Benchmark for jarlite-type Na2Sr7Al6F34

Volume: lab: 12.63 Å³/atom (diffraction) | calculated: r2SCAN 12.56 Å³/atom